Computed values

According to SevenNet-l3i5 (machine-learned potential), GaNaSn (P63/mmc) (remark: doubtful: it relaxed to a cell whose proportions differ from the given one's by over 8%) has a compression modulus of 22 GPa.
At the PBEsol+SOC level, AuHf (P4/nmm) shows a mean density of states in a window of roughly ±0.2 eV centred on EF of 0.507 states/eV per atom.
According to r2SCAN+rVV10, Sc4GaAlN6 (Amm2) (on the lattice of Sc4InAlN6) has a computed band gap of 1.0 eV.
According to r2SCAN+rVV10, HfNi6Sc3Zr2 (C2/m) (+2% (001) biaxial strain) has a mean density of states in a window of roughly ±0.4 eV centred on EF of 0.780 states/eV per atom, a total energy per atom referenced to zero strain of 6.302 meV/atom and an average in-plane stress (σxx + σyy)/2 (tensile > 0) of 3.040 GPa.
At the HISS+SOC level, AlBa2O6Sb (Fm-3m) shows a lowest optical-branch frequency at the BZ center (negative for an imaginary mode) of 147.6 cm-1.
According to PET-OMAD-S (machine-learned potential), CuH3Sr (Cmc21) (pressurized to 10 GPa) has a mean atomic volume of 10 Å³ per atom.
At the Tersoff (force field) level, beta-cristobalite O2Si (I-42d) (uniaxial ε_[100] = +3%, ε⊥ = 0) shows a total energy per atom referenced to zero strain of 4.881 meV/atom and a stress along the uniaxial loading direction (positive for tension) of 3.335 GPa.
At the DFT-PBEsol level, NbPt4V3 (I4/mmm) (remark: without LO-TO splitting) shows a highest phonon wavenumber at q = 0 (without LO–TO splitting) of 271 cm-1.
At the MACE-MPA-0 (machine-learned potential) level, CoZr2 (I4/mcm) shows an E_form of -0.3 eV atom⁻¹. Measurements on CoZr2 (I4/mcm) find a formation enthalpy of -79.19 kJ/mol (298 K, direct synthesis calorimetry).
At the DFT-PBEsol level, O8Sc4Ti (C2/m) shows an E_form of -3.4 eV atom⁻¹.
According to DFT-PBEsol, ordered Ba0.5Sr0.5Si4O9 (P312) has a longitudinal wave velocity of the polycrystalline aggregate of 8.100 km/s, a polycrystalline transverse sound velocity of 4.510 km/s and an elastic-constant Debye temperature TD of 650.9 K.
According to r2SCAN+D3(BJ), AgCdO4P (I-4) (remark: without LO-TO splitting) has a highest phonon wavenumber at q = 0 (without LO–TO splitting) of 1013 cm-1.
According to DFT-HSE06, AuCuSe4SnZn (I-4) has a mean atomic volume of 25 Å³ per atom.
According to DFT-PBEsol, Ag3La4Pd (P4/mmm) has a mean density of states in a window of roughly ±0.2 eV centred on EF of 1.068 states/eV per atom, a modulus of rigidity (Hill average) of 13.23 GPa, an isotropic Young's modulus in the Voigt–Reuss–Hill (VRH) scheme of 37.06 GPa, a C11 of 72.54 GPa, a C12 of 56.62 GPa and a C13 of 56.62 GPa.
At the r2SCAN+SOC level, Mg2STe (R3m) (remark: doubtful: it includes the strain energy of another functional's geometry) shows an E_form of -1.3 eV atom⁻¹.
According to SG4, TeTi5 (Cmmm) (pressurized to 12 GPa) has a mean density of states in a window of roughly ±0.2 eV centred on EF of 1.332 states/eV per atom.
At the r2SCAN0 level, wurtzite InP (P63mc) (+0.75% uniaxial strain along [1-100]) shows a computed lowest direct bandgap of 2.416 eV, a total energy per atom referenced to zero strain of 0.420 meV/atom and a stress along the uniaxial loading direction (positive for tension) of 0.730 GPa. Measurements on InP (P63mc) find a band gap of 1.42 eV (nanostructure, 300 K, photoluminescence).
At the DFT-PBEsol level, Al2GaN6Sc3 (P3m1) shows a total (electronic + ionic) dielectric constant of 12.
At the DFT-r2SCAN level, O6RuSrTe (P312) (pressurized to 10 GPa) shows a lowest optical-branch frequency at the BZ center (negative for an imaginary mode) of 122.3 cm-1.
According to DFT-r2SCAN, Al5N2P3 (R3m) (-1.6% uniaxial strain along [11-20]) (remark: without LO-TO splitting) has a highest phonon wavenumber at q = 0 (without LO–TO splitting) of 751 cm-1.
According to DFT-PBEsol, ordered PdAl1.75In0.25 (P-43m) has an E_form of -0.6 eV atom⁻¹.
According to DFT (LDA), Br6GeScTl (P312) (remark: doubtful) has a me* of 2.23 mₑ.
At the MGGAC level, GaAl3N4 (C2/m) (-1.5% biaxial strain in the (001) plane, other dimensions held) shows a computed band gap of 4.7 eV. In the lab, Al0.75Ga0.25N (alloy, wurtzite, P63mc) shows a band gap of 5.25 eV (film, 300 K, deep-UV photoluminescence).
At the rVV10 level, Hf3S2SeTe3 (R3) (-1% (0001) biaxial strain) shows a lowest optical-branch frequency at the BZ center (negative for an imaginary mode) of 59.94 cm-1.
At the DFT-PBEsol level, GeHfO4 (I41/amd) shows a polarization-averaged long-wavelength refractive index of 2.076 and a ne − no of 0.126.
According to HSE06+D3, O2Se (Pmc21) (+2% uniaxial strain parallel to [010]) (remark: without LO-TO splitting) has a highest phonon wavenumber at q = 0 (without LO–TO splitting) of 960 cm-1.
At the MACE-MPA-0 (machine-learned potential) level, Cu3Ni4Pd (R-3m) shows an E_form of 0.0 eV atom⁻¹.
According to DFT-r2SCAN, CdCu4Sc (F-43m) (+2.4% (110) biaxial strain) has a lowest optical-branch frequency at the BZ center (negative for an imaginary mode) of 105.7 cm-1.
At the DFT-PBEsol level, Mg2Zn3Se2Te3 (R3m) shows a lowest optical-branch frequency at the BZ center (negative for an imaginary mode) of 25.65 cm-1.
According to GAM, In3AlAs2Sb2 (P3m1) (-1% uniaxial strain along [0001]) has a total energy per atom referenced to zero strain of 0.850 meV/atom and a stress along the uniaxial loading direction (positive for tension) of -0.789 GPa.
According to LAK, Ta3Cu2 (I4/mmm) has a computed band gap of 0.0 eV.
According to DFT-PBEsol, PdIn (Pnma) has a ρ of 10.35 g cm⁻³, an average nearest-neighbor distance ⟨dNN⟩ of 2.736 Å, a unit-cell edge length a of 5.777 Å, a unit-cell parameter b of 4.480 Å, a unit-cell edge length c of 5.486 Å and an average nearest-neighbor distance at the 6-coordinate In site of 2.775 Å.